DFT results

compound & symmetry & method & result & lab value \\
\hline
CsNbI₃ & P6₃/mmc & r2SCAN+rVV10 & spin polarisation of a current along its best direction 0.0 %; largest altermagnetic splitting 0.00 eV; mean altermagnetic splitting 0.000 eV; lead of the best altermagnetic order over the best other -20.9 meV per magnetic atom & - \\
Ba₂C₂O & P3̄m1 & HSE06 & calculated band gap 3.90 eV & - \\
nickelic oxide (Ni₂O₃) & Pbcn & PBE & net moment 0.00 μB per atom & - \\
BaZn₈ & Fm3̄m & r2SCAN & volume 18.7 Å³ per atom & - \\
Eu2O2S & P-3m1 & the Hubbard-I limit (on PBEsol, with multiplets scaled to measurement) & charge-transfer energy from the filled bands to the 4f shell 2.9 eV; valence of the lanthanide in the Hubbard-I limit 3 & - \\
Cd₂AsBr & P4̄m2 & r2SCAN & energy of formation -0.49 eV per atom & - \\
sodium antimony hexafluoride (NaSbF₆) & R3̄ & DD-r2SCANH with spin-orbit coupling & calculated band gap 12.50 eV & - \\
BaCuScS₃ & P2₁/m & HSEsol & calculated band gap 1.37 eV & BaCuScS3 (Cmcm): band gap 2.06 eV (powder, diffuse reflection spectroscopy) \\
CoSeCl & P3̄m1 & r2SCAN+rVV10 & density 5.13 g/cm³; energy above competing phases 70 meV/atom; cohesive energy 3.65 eV/atom & - \\
Cu3AcTc4O12 & Im-3 & r2SCAN & largest atomic moment 1.48 μB; magnetisation 0.00 T; size of the spin polarisation at Fermi level 0.0 %; lead of parallel spins over the best other order -41.3 meV per magnetic atom & - \\
GdAg₂ & I4/mmm & r2SCAN+rVV10 & energy of formation -0.25 eV per atom & - \\
Pr₂Dy₃Au₄ & P6₃/mcm & r2SCAN & energy of formation -0.76 eV per atom & - \\